{"compound": "Li2MnGeBr6", "space_group": "R3", "method": "HSE06", "calculated electronic band gap [eV]": 3.81}
{"compound": "trigonal Li2ThAs2", "space_group": "No. 164", "method": "HSE06", "calculated electronic band gap [eV]": 1.48}
{"compound": "monoclinic Ba3Cu2Ag4", "space_group": "No. 12", "method": "r2SCAN", "calculated electronic band gap [eV]": 0.00}
{"compound": "triclinic Sr4CoMn2O9", "space_group": "No. 1", "method": "HSE06", "calculated electronic band gap [eV]": 3.52}
{"compound": "cubic Rb2NaCrBr6", "space_group": "No. 225", "method": "HSE06", "calculated electronic band gap [eV]": 2.73}
{"compound": "monoclinic SrLa2PuAs4", "space_group": "No. 10", "method": "r2SCAN+rVV10", "calculated electronic band gap [eV]": 0.00}
{"compound": "Fe2Ni5Pd2", "space_group": "C2/m", "method": "HSE06", "calculated electronic band gap [eV]": 0.00}
{"compound": "monoclinic ThVO4F", "space_group": "No. 12", "method": "HSE06", "calculated electronic band gap [eV]": 4.65}
{"compound": "C13H10ClN3OS", "space_group": "P-1", "method": "r2SCAN+rVV10", "calculated electronic band gap [eV]": 2.89}
{"compound": "Ti7Cl16", "space_group": "P21/c", "method": "HSE06", "calculated electronic band gap [eV]": 1.08}
{"compound": "ZnGeO3", "space_group": "Pnma", "method": "GW (G₀W₀@r2SCAN)", "calculated electronic band gap [eV]": 4.45}
{"compound": "tetragonal Li4RhCuSn2", "space_group": "No. 115", "method": "HSE06", "calculated electronic band gap [eV]": 0.00}
{"compound": "InGa2Ge", "space_group": "R-3m", "method": "r2SCAN", "calculated electronic band gap [eV]": 0.00}
{"compound": "monoclinic C8H8BF2LiN2O4", "space_group": "No. 11", "method": "HSE06", "calculated electronic band gap [eV]": 5.59}
{"compound": "monoclinic MnSn2(BO3)2", "space_group": "No. 12", "method": "r2SCAN+U+rVV10", "calculated electronic band gap [eV]": 1.98}
{"compound": "triclinic C32H30N10O4S2", "space_group": "No. 2", "method": "HSE06", "calculated electronic band gap [eV]": 2.99}
{"compound": "Eu6NpO12", "space_group": "R-3", "method": "r2SCAN", "calculated electronic band gap [eV]": 0.31}
{"compound": "monoclinic FrSbCl6", "space_group": "No. 15", "method": "HSE06", "calculated electronic band gap [eV]": 3.40}
{"compound": "monoclinic C4H6N3NaO6", "space_group": "No. 14", "method": "HSE06", "calculated electronic band gap [eV]": 5.16}
{"compound": "rhombohedral La2Pd5Zn12", "space_group": "No. 166", "method": "r2SCAN", "calculated electronic band gap [eV]": 0.00}
{"compound": "triclinic C8H10BaN4O8", "space_group": "No. 2", "method": "r2SCAN+rVV10", "calculated electronic band gap [eV]": 3.95}
{"compound": "tetragonal BaAgAs", "space_group": "No. 109", "method": "HSE06", "calculated electronic band gap [eV]": 0.55}
{"compound": "rhombohedral RbK2In3F12", "space_group": "No. 166", "method": "HSE06", "calculated electronic band gap [eV]": 6.72}
{"compound": "monoclinic BiTiSe2", "space_group": "No. 15", "method": "HSE06", "calculated electronic band gap [eV]": 0.00}
{"compound": "monoclinic Sr6Ag2NS", "space_group": "No. 14", "method": "HSE06", "calculated electronic band gap [eV]": 0.00}
{"compound": "SrGe4O9", "space_group": "P321", "method": "HSE06", "calculated electronic band gap [eV]": 5.21}
{"compound": "tetragonal Sc2TiAs3", "space_group": "No. 139", "method": "r2SCAN", "calculated electronic band gap [eV]": 0.00}
{"compound": "rhombohedral Sr3DyRhO6", "space_group": "No. 167", "method": "HSE06", "remark": "4f levels left out", "calculated electronic band gap [eV]": 4.06}
{"compound": "cubic CaRh3C", "space_group": "No. 221", "method": "r2SCAN", "calculated electronic band gap [eV]": 0.00}
{"compound": "rhombohedral MnS2", "space_group": "No. 166", "method": "HSE06", "calculated electronic band gap [eV]": 0.74, "observed": "MnS2 (Pa-3): band gap = 2.0 eV (approximate value quoted from Zhou et al.)"}
{"compound": "orthorhombic Y3BSe2", "space_group": "No. 70", "method": "r2SCAN", "calculated electronic band gap [eV]": 0.00}
{"compound": "monoclinic Sr3Fe2WO9", "space_group": "No. 12", "method": "HSE06", "calculated electronic band gap [eV]": 2.80}